{"formula": "Hf2Ni3Si4", "sg": "Cmce", "xc": "PBE", "formation energy from the elements [eV atom⁻¹]": -0.7}
{"formula": "Rb2ThBr6", "sg": "Fm-3m, no. 225", "xc": "r²SCAN+rVV10", "formation energy from the elements [eV atom⁻¹]": -2.0}
{"formula": "RbICl2", "sg": "R-3m", "xc": "r²SCAN+rVV10", "formation energy from the elements [eV atom⁻¹]": -1.3, "experiment": "RbICl2 (Pnma): formation enthalpy = -491.3 kJ/mol, or -1.273 eV/atom (powder, reaction calorimetry with aqueous silver nitrate)"}
{"formula": "ZrAl4C4", "sg": "R3m, no. 160", "xc": "r2SCAN", "formation energy from the elements [eV atom⁻¹]": -0.3}
{"formula": "CsVTe2", "sg": "P4_222, no. 93", "xc": "r²SCAN+rVV10", "formation energy from the elements [eV atom⁻¹]": -0.8}
{"formula": "GdRu4Sn3", "sg": "Im-3m", "xc": "r2SCAN", "formation energy from the elements [eV atom⁻¹]": -0.2}
{"formula": "PtSi2As2", "sg": "Cc, no. 9", "xc": "r²SCAN+rVV10", "formation energy from the elements [eV atom⁻¹]": -0.4}
{"formula": "Li4CuCl5", "sg": "P3m1, no. 156", "xc": "r2SCAN", "formation energy from the elements [eV atom⁻¹]": -1.7}
{"formula": "Mn2Pt3(CN)6", "sg": "R-3, no. 148", "xc": "PBEsol", "formation energy from the elements [eV atom⁻¹]": 0.2}
{"formula": "MnGeO4", "sg": "P2_1/c, no. 14", "xc": "r²SCAN+U", "formation energy from the elements [eV atom⁻¹]": -1.9}
{"formula": "BaIrAl4Si2", "sg": "P4/mmm, no. 123", "xc": "PBE", "formation energy from the elements [eV atom⁻¹]": -0.5}
{"formula": "Sr2HfTiO6", "sg": "R32, no. 155", "xc": "r2SCAN", "formation energy from the elements [eV atom⁻¹]": -3.5}